Computed values

| formula | space group | experimental value | method | remark | result |
|---|---|---|---|---|---|
| Ti2Ga2O7 | C2/c, No. 15 | - | r2SCAN | - | hole self-trapping energy 0.72 eV; depth of the self-trapped hole's level 2.16 eV |
| Al2CuLiS4 | Pc, No. 7 | - | r²SCANh | - | net moment 0.00 μB/atom |
| CaSiF6 | Pn-3, No. 201 | - | a hybrid's calculation of manganese's light (HSE06 ΔSCF on r²SCAN+U's structure, scaled to measurement) | - | energy of Mn²⁺'s emission 2.5 eV |
| AgLiF4 | Cmc2_1, No. 36 | - | DD-r²SCANH with spin-orbit coupling | - | theoretical band gap 5.33 eV |
| Zr2NaN3 | P-3m1, No. 164 | - | r2SCAN | - | scattering efficiency of the strongest Raman line above 50 cm⁻¹ 953.8 10⁻⁹ per cm and steradian; scattering efficiency of all the Raman lines above 50 cm⁻¹, longitudinal ones aside 2199.7 10⁻⁹ per cm and steradian; share of the strongest Raman line in the spectrum's area 43 %; highest vibration at Γ, without the longitudinal shift 629 cm⁻¹ |
| Ta8In5N10 | P4/n, No. 85 | - | r2SCAN | - | theoretical band gap 0.00 eV |
| Zr3Sc2S9 | C2/m, No. 12 | - | r2SCAN | - | net moment 0.00 μB/atom |
| Pt4Fe2Cr | I4/mmm, No. 139 | - | r2SCAN | - | density 15.59 g/cm³; energy above competing phases 45 meV/atom; cohesive energy 5.40 eV/atom; states at Fermi level 0.57 per eV per atom |
| Zr3HfLiNaN6 | P3_112, No. 151 | - | PBEsol | - | orbital radius of a hydrogen-like donor 210.7 Å; static permittivity that screens a point charge 173.8 |
| LuBaHO2 | P3_221, No. 154 | - | an estimate of Ce³⁺'s light (r²SCAN+U ΔSCF and a learned potential's force constants) | - | estimated Stokes shift of Ce³⁺ 0.65 eV; estimated width of each of Ce³⁺'s two emission bands at 300 K 363 meV |
| Ruddlesden–Popper Ti2Sr3O7(001) slab | - | - | r2SCAN | - | surface energy 0.73 J/m2 |
| Al2GaInTe6 | P1, No. 1 | - | a search for surface states (r²SCAN) | may differ on a face or cut of like energy | theoretical gap at the face 0.84 eV |
| AlZn8Mg7OF31 | Cmm2, No. 35 | - | r²SCAN+rVV10 | - | hole self-trapping energy 1.68 eV; depth of the self-trapped hole's level 3.39 eV |
| TiMg4Ge3O12 | R-3, No. 148 | - | HSE06 | - | theoretical band gap 5.46 eV |
| MoK2O4 | C2/m, No. 12 | density 3.105 g/cm³ (monoclinic, X-ray powder diffraction) | r²SCAN+rVV10 | - | density 3.21 g/cm³; energy above competing phases -126 meV/atom; cohesive energy 5.05 eV/atom |
| Nb9O25P(100) slab | C2, No. 5 | - | r2SCAN | - | surface energy 0.98 J/m2 |